LiCu3TiTe4 (No. 215) | HISS (remark: without LO-TO splitting) | highest phonon wavenumber at q = 0 (without LO–TO splitting) 304 1/cm
Ag5In (No. 155) | HSE (remark: without LO-TO splitting) | highest phonon wavenumber at q = 0 (without LO–TO splitting) 157 1/cm
Y4AgZn (No. 123) | r²SCAN (remark: without LO-TO splitting) | highest phonon wavenumber at q = 0 (without LO–TO splitting) 142 1/cm
Zn5Se4Te (No. 119), (100) in-plane biaxial strain of +1% | PET-OMAD-S+D3(BJ) (machine-learned potential) (remark: without LO-TO splitting) | highest phonon wavenumber at q = 0 (without LO–TO splitting) 237 1/cm
NbRuNiAl (No. 119) | GGA-PBEsol (remark: without LO-TO splitting) | highest phonon wavenumber at q = 0 (without LO–TO splitting) 340 1/cm
Rb2ScInBr6 (No. 148) | GGA-PBEsol (remark: without LO-TO splitting) | highest phonon wavenumber at q = 0 (without LO–TO splitting) 222 1/cm
TeAsCl (No. 186), ε_[1-100] = +1.2%, uniaxial | rVV10 (remark: without LO-TO splitting) | highest phonon wavenumber at q = 0 (without LO–TO splitting) 242 1/cm
SrLaIr (No. 63), using the SrLaCo cell parameters | GGA-PBEsol (remark: without LO-TO splitting) | highest phonon wavenumber at q = 0 (without LO–TO splitting) 131 1/cm
wurtzite silicon carbide, +2.4% [11-20]/[1-100] shear strain | PET-OMAD-S (machine-learned potential) (remark: without LO-TO splitting) | highest phonon wavenumber at q = 0 (without LO–TO splitting) 841 1/cm [expt.: unstrained SiC (3C (zinc blende), F-43m): highest zone-centre phonon 797.5 cm⁻¹ (292 K, FTIR reflectance)]
CdZn2SeTe2 (No. 3), uniaxially strained by +2.4% along [010], zero transverse strain | PET-OMAD-S (machine-learned potential) (remark: without LO-TO splitting) | highest phonon wavenumber at q = 0 (without LO–TO splitting) 191 1/cm
KLiZnTe2 (I-4m2) | GGA-PBEsol (remark: without LO-TO splitting) | highest phonon wavenumber at q = 0 (without LO–TO splitting) 344 1/cm
CsK2Cu3As2 (R-3m), at 2 GPa | GGA-PBEsol (remark: without LO-TO splitting) | highest phonon wavenumber at q = 0 (without LO–TO splitting) 306 1/cm
Sr2SnGaSi (No. 6) | GGA-PBEsol (remark: without LO-TO splitting) | highest phonon wavenumber at q = 0 (without LO–TO splitting) 340 1/cm
HfNbC2 (No. 160), using the TiNbC2 cell parameters | HSE (remark: without LO-TO splitting) | highest phonon wavenumber at q = 0 (without LO–TO splitting) 806 1/cm
L21 NbNi2Ga | GGA-PBEsol (remark: without LO-TO splitting) | highest phonon wavenumber at q = 0 (without LO–TO splitting) 200 1/cm
SnGe7C4 (No. 156), ε_[11-20] = +0.5%, uniaxial | r²SCAN (remark: without LO-TO splitting) | highest phonon wavenumber at q = 0 (without LO–TO splitting) 673 1/cm
Rb2O (P42/mnm) | GGA-PBEsol (remark: without LO-TO splitting) | highest phonon wavenumber at q = 0 (without LO–TO splitting) 255 1/cm
VRuPtAu (Pmmm), -1.5% biaxial strain in the (100) plane | GGA-PBEsol (remark: without LO-TO splitting) | highest phonon wavenumber at q = 0 (without LO–TO splitting) 232 1/cm
SnSTe (No. 12), (100) in-plane biaxial strain of -1.6% | rVV10 (remark: without LO-TO splitting) | highest phonon wavenumber at q = 0 (without LO–TO splitting) 265 1/cm
Cd5Se3Te2 (No. 160), ε_[0001] = +1.5%, uniaxial | GGA-PBEsol (remark: without LO-TO splitting) | highest phonon wavenumber at q = 0 (without LO–TO splitting) 187 1/cm
Pt7Ni (No. 225) | PET-OMat-S (machine-learned potential) (remark: without LO-TO splitting) | highest phonon wavenumber at q = 0 (without LO–TO splitting) 196 1/cm
MgLa2HfO6 (No. 148) | HSE (remark: without LO-TO splitting) | highest phonon wavenumber at q = 0 (without LO–TO splitting) 721 1/cm
CsAcSeTe (No. 160), ε_[0001] = -2.4%, uniaxial | r²SCAN (remark: without LO-TO splitting) | highest phonon wavenumber at q = 0 (without LO–TO splitting) 129 1/cm
Zr2TiVN4 (No. 139) | GGA-PBEsol (remark: not the ground state; without LO-TO splitting) | highest phonon wavenumber at q = 0 (without LO–TO splitting) 636 1/cm